DFT results

Calculations on anti-Ruddlesden–Popper Ba4As2O (I4/mmm) with r2SCANh yield a calculated band gap of 1.41 eV.
With HSEsol, we obtain for KAgTe (P6<sub>3</sub>/mmc, No. 194) a calculated band gap of 1.29 eV.
Calculations on Ba<sub>4</sub>As<sub>2</sub>Te (Fd-3m, No. 227) with hybrid DFT (HSE06) yield a calculated band gap of 1.85 eV.
With DD-r2SCANH with spin-orbit coupling, we obtain for Pb<sub>5</sub>O<sub>4</sub>S (P4/nmm, No. 129) a calculated band gap of 2.05 eV.
With hybrid DFT (HSE06), we obtain for Rb<sub>2</sub>AuAs (P3<sub>1</sub>21, No. 152) a calculated band gap of 1.40 eV.
With DFT (r2SCAN), we obtain for GaGe<sub>2</sub>As (Pmm2, No. 25) a calculated band gap of 0.46 eV.
Calculations on Pb<sub>2</sub>TeO<sub>6</sub> (P312, No. 149) with DFT (r2SCAN) yield a calculated band gap of 1.56 eV.
With DFT (r2SCAN), we obtain for V<sub>3</sub>Ni<sub>3</sub>Pt<sub>4</sub>Be<sub>2</sub> (I-4m2, No. 119) a calculated band gap of 0.00 eV.
Calculations on TiCr2Si6 (C222) with DFT (PBE) yield a calculated band gap of 0.00 eV.
Calculations on BeCoF<sub>4</sub> (Cmcm, No. 63) with r2SCAN+U yield a calculated band gap of 3.99 eV.
Calculations on RhTeCl (C2/m) with evGW0 yield a calculated band gap of 1.35 eV. When it is measured, the band gap is 0.7 eV (295 K, transmission EELS excitation onset).
With GW (G₀W₀@r2SCAN), we obtain for KMg<sub>4</sub>AsP<sub>2</sub> (R-3m, No. 166) (start: r²SCAN) a calculated band gap of 2.55 eV.
With hybrid DFT (HSE06), we obtain for Ca<sub>2</sub>BeWO<sub>6</sub> (I4/m, No. 87) a calculated band gap of 4.41 eV.
With hybrid DFT (HSE06), we obtain for IrPSe (P2<sub>1</sub>3, No. 198) a calculated band gap of 2.23 eV.
With HSEsol, we obtain for CsPbBr<sub>3</sub> (Cmcm, No. 63) a calculated band gap of 4.00 eV.
Calculations on Ca<sub>2</sub>BC<sub>2</sub>N<sub>2</sub>(CN) (R3m, No. 160) with DFT (r2SCAN) yield a calculated band gap of 1.28 eV.
With GW (G₀W₀@r2SCAN), we obtain for HfZrSe<sub>2</sub>S<sub>2</sub> (P3m1, No. 156) a calculated band gap of 1.64 eV.
With DFT (PBE), we obtain for Ti<sub>2</sub>Pb<sub>2</sub>C (P6<sub>3</sub>/mmc, No. 194) a calculated band gap of 0.00 eV.
With DFT (r2SCAN), we obtain for NaAgSe (P4/nmm) a calculated band gap of 0.77 eV.
With hybrid DFT (HSE06), we obtain for TlBi(SeO<sub>3</sub>)<sub>2</sub> (P-3m1, No. 164) a calculated band gap of 3.05 eV.
With GW (G₀W₀@r2SCAN), we obtain for orthorhombic GeS (start: r²SCAN) a calculated band gap of 1.05 eV. Experimentally, GeS (Pnma) has a band gap of 1.77 eV (298 K).
Calculations on BaSr<sub>2</sub>MgSi<sub>2</sub>O<sub>8</sub> (P-3m1, No. 164) with DFT (r2SCAN) yield a calculated band gap of 5.76 eV.
With DFT (r2SCAN), we obtain for NiCrO(AsO4) (C2/c) a calculated band gap of 1.61 eV.
Calculations on ThSeS (P-62m) with hybrid DFT (HSE06) yield a calculated band gap of 0.92 eV.
Calculations on LaPd<sub>2</sub>In (P6<sub>3</sub>/mmc, No. 194) with DFT (PBE) yield a calculated band gap of 0.00 eV.
Calculations on Li3SF (Pm-3m) with hybrid DFT (HSE06) yield a calculated band gap of 5.74 eV.
Calculations on LaSeS (C2/m, No. 12) with DFT (r2SCAN) yield a calculated band gap of 1.55 eV.
With DFT (PBE), we obtain for NiHfTaO<sub>6</sub> (P4<sub>2</sub>nm, No. 102) a calculated band gap of 0.16 eV.
With hybrid DFT (HSE06), we obtain for K<sub>4</sub>As<sub>2</sub>O<sub>7</sub>I<sub>2</sub> (C2, No. 5) a calculated band gap of 3.05 eV.
With DFT (r2SCAN), we obtain for CuOsO<sub>3</sub> (C2/m, No. 12) a calculated band gap of 0.37 eV.
Calculations on Ba(IO3)2 (P-3) with hybrid DFT (HSE06) yield a calculated band gap of 5.30 eV.
With r2SCANh, we obtain for RbNbO<sub>3</sub> (R3m, No. 160) a calculated band gap of 3.90 eV.